crystal & symmetry & system & functional & volume [Å^3/atom] & measured \\
\hline
hexagonal InGaO$_3$ & - & -1.5% uniaxial strain along [11-20] & r²SCAN & 11 & unstrained InGaO3 (P63/mmc): volume = 11.42 Å³/atom (diffraction) \\
Ti$_6$Ga$_2$O & Fm$\bar{3}$m & - & GGA-PBEsol & 14 & - \\